Calculations on AlPS4 (I222) with hybrid DFT (HSE06) yield a theoretical band-gap energy of 3.5 eV.
With DD-r2SCANH with spin-orbit coupling, we obtain for CuScS2 (P3m1) a theoretical band-gap energy of 1.8 eV. Experimentally, CuScS2 (P3m1) has a band gap of 1.8 eV (optical absorption).
With hybrid DFT (HSE06), we obtain for Cs2KTlF6 (Fm-3m, cubic) a theoretical band-gap energy of 5.9 eV.
Calculations on Zr3InN (Cmcm, orthorhombic) with DFT (PBEsol) yield a theoretical band-gap energy of 0.0 eV.
Calculations on Pd2SbAs (P-6m2, hexagonal) with DFT (PBEsol) yield a theoretical band-gap energy of 0.0 eV.
Calculations on AcAgCdSe3 (Cmcm, orthorhombic) with DFT (r2SCAN) yield a theoretical band-gap energy of 1.1 eV.
Calculations on Rb2BiH (Cmcm) with G0W0 with spin-orbit coupling yield a theoretical band-gap energy of 1.7 eV.
Calculations on copper(I) vanadate (I-42m, tetragonal) with r2SCAN+rVV10 yield a theoretical band-gap energy of 0.4 eV. In experiments on it, the optical gap is 1.17 eV (roughly, at an unstated temperature, by diffuse reflectance, on a powder).
Calculations on ErSI (R-3m) with r2SCAN+rVV10 (remark: 4f levels left out) yield a theoretical band-gap energy of 2.8 eV.
With DD-RSH-CAM with spin-orbit coupling, we obtain for CaZnBeN2 (P3m1, trigonal) a theoretical band-gap energy of 3.5 eV.
With hybrid DFT (HSE06), we obtain for RbB2F7 (P1, triclinic) a theoretical band-gap energy of 10.6 eV.
Calculations on Li3H(OH)2 (I4/mmm, tetragonal) with rev-vdW-DF2 yield a theoretical band-gap energy of 2.4 eV.
Calculations on Cs2Hg3I8 (Cm, monoclinic) with hybrid DFT (HSE06) yield a theoretical band-gap energy of 2.6 eV.
Calculations on Si2O(PO4)2 (C2/m, monoclinic) with hybrid DFT (HSE06) yield a theoretical band-gap energy of 7.5 eV.
With DFT (r2SCAN), we obtain for Cu3Se2S (Amm2, orthorhombic) a theoretical band-gap energy of 0.0 eV.
With hybrid DFT (HSE06), we obtain for Tl4ZnB4O9 (C2, monoclinic) a theoretical band-gap energy of 2.2 eV.
Calculations on Bi2HgS4 (Fd-3m, cubic) with hybrid DFT (HSE06) yield a theoretical band-gap energy of 0.6 eV. As measured, Bi2HgS4 (C2/m) has a band gap of 1.41 eV (powder, diffuse reflectance).
With hybrid DFT (HSE06), we obtain for calcium dialuminate (R-3, rhombohedral) a theoretical band-gap energy of 5.1 eV.
Calculations on Mn2ZnAs2 (Cm, monoclinic) with hybrid DFT (HSE06) yield a theoretical band-gap energy of 0.9 eV.
With DFT (r2SCAN), we obtain for CsCo4P3 (P4mm, tetragonal) a theoretical band-gap energy of 0.0 eV.
With hybrid DFT (HSE06), we obtain for Sm3AgSnS7 (P63, hexagonal) (remark: 4f levels left out) a theoretical band-gap energy of 2.8 eV.
With hybrid DFT (HSE06), we obtain for tin dichloride difluoride (Immm, orthorhombic) a theoretical band-gap energy of 3.3 eV.
Calculations on YIO4 (Cmcm, orthorhombic) with hybrid DFT (HSE06) yield a theoretical band-gap energy of 4.8 eV.
Calculations on HgSbO3 (P-31m, trigonal) with hybrid DFT (HSE06) yield a theoretical band-gap energy of 1.9 eV.
With hybrid DFT (HSE06), we obtain for Cs2PdAt6 (I4/mmm, tetragonal) a theoretical band-gap energy of 0.6 eV.
Calculations on YAuS2 (P-421m) with hybrid DFT (HSE06) yield a theoretical band-gap energy of 1.4 eV.
With hybrid DFT (HSE06), we obtain for gamma-stannous fluoride (P41212, tetragonal) a theoretical band-gap energy of 4.2 eV.
With DD-r2SCANH with spin-orbit coupling, we obtain for Cs4SnSiP4 (I222, orthorhombic) a theoretical band-gap energy of 2.3 eV.
With DFT (r2SCAN), we obtain for RbTlO2 (R-3m, rhombohedral) a theoretical band-gap energy of 1.2 eV.
Calculations on silver perrhenate (Imma, orthorhombic) with DFT (r2SCAN) yield a theoretical band-gap energy of 2.5 eV.
Calculations on Cs3AuI2 (P-3m1, trigonal) with hybrid DFT (HSE06) yield a theoretical band-gap energy of 3.7 eV.
With hybrid DFT (HSE06), we obtain for Ra2SnO4 (I4/mmm, tetragonal) a theoretical band-gap energy of 3.9 eV.